| Compound | Symmetry | Case | Theory | Remark | Result | measured |
|---|---|---|---|---|---|---|
| NiAuIn3 | P2/m | - | N12 | - | density of states within about 0.2 eV of the Fermi level 0.344 states/eV per atom | - |
| NiAs-type NbS | - | - | PBEsol+DMFT | - | largest lasting moment of a d shell in the paramagnet 0.123 μB; largest instantaneous moment of a d shell 1.688 μB; mass enhancement of the quasiparticles 1.117 | - |
| rhombohedral InB6As7 | No. 146 | - | PBEsol | - | mean electron effective mass 0.33 electron masses | - |
| monoclinic Sb2STe2 | No. 8 | - | PET-OMAD-S+D3(BJ) (machine-learned potential) | - | formation energy -0.15 eV per atom | - |
| tetragonal MnFe2Al | No. 123 | - | LDA | without LO-TO splitting | highest zone-center phonon frequency 398 cm⁻¹ | - |
| SrLa2PbO6 | R-3 | on the lattice of CaLa2PbO6 | r²SCAN | - | median energy of the optical transitions 8.368 eV | - |
| monoclinic Mo3ReS6Te2 | No. 8 | under 6 GPa | mBEEF | - | density of states within about 0.4 eV of the Fermi level 0.239 states/eV per atom | - |
| LiCrTe2 | P-3m1 | spins 120° spiral | LDA+U | - | net magnetic moment 0.00 μB per atom | - |
| Rh6CuNiAl4 | I4/mmm | -2.4% biaxial strain in the (001) plane | PBEsol | - | strain normal to the (001) plane 3.055 % | - |
| ScFe2AlO6 | P4/mmm | - | SevenNet-l3i5 (machine-learned potential) | without LO-TO splitting | highest zone-center phonon frequency 709 cm⁻¹ | - |
| orthorhombic Ag3Cu | No. 59 | - | EAM (force field) | - | bulk modulus 113 GPa | - |
| monoclinic Cd5MgTe5S | No. 8 | - | BEEF-vdW | - | calculated band gap 0.00 eV | - |
| tetragonal Hf2Ge | No. 140 | biaxially strained by +1.6% in the (110) plane | r²SCAN | - | volume 19.6 Å³ per atom | - |
| orthorhombic ordered Ge0.5Si0.5O2 | No. 65 | - | PBEsol | - | volume 8.6 Å³ per atom | - |
| monoclinic Sc5SiSe4S | No. 12 | biaxially strained by -2% in the (001) plane | r²SCAN | - | volume 21.0 Å³ per atom | - |
| trigonal Zr2TiS2Se4 | No. 156 | biaxially strained by -1% in the (0001) plane | vdW-DF3-opt1 | - | density of states within about 0.2 eV of the Fermi level 0.173 states/eV per atom | - |
| orthorhombic ordered Ta0.5Nb0.5RuCu2 | No. 25 | +2% [001] uniaxial strain | PBEsol | - | density of states within about 0.2 eV of the Fermi level 0.687 states/eV per atom; energy relative to the unstrained cell 2.045 meV/atom; uniaxial stress, positive in tension 2.478 GPa | - |
| Hf3Co4Al | R-3m | on the lattice of Hf3Ru4Al | PBEsol | - | bulk modulus 117 GPa | - |
| triclinic C16H10CdN4O2 | No. 2 | - | r2SCAN+D3(BJ) | doubtful | mean electron effective mass 5.57 electron masses | - |
| 1T-PdSe2 | - | - | optPBE-vdW | - | volume 20.9 Å³ per atom | PdSe2 (Pbca): volume = 21.20 Å³/atom (diffraction) |
| tetragonal Sr2SH2 | No. 139 | - | HSE06 | - | volume 19.0 Å³ per atom | - |
| Pd5Cu4 | I4/mmm | -2% biaxial strain in the (100) plane | r2SCAN+SOC | - | density of states within about 0.2 eV of the Fermi level 0.695 states/eV per atom | - |
| triclinic ordered CsAl0.5Ga0.5C2O6 | No. 2 | -1% [100] uniaxial strain | PET-OMat-S (machine-learned potential) | - | volume 13.8 Å³ per atom | - |
| trigonal ordered Hg0.125Cd0.875S0.75Se0.25 | No. 156 | - | PET-OMat-S (machine-learned potential) | - | bulk modulus 50 GPa | - |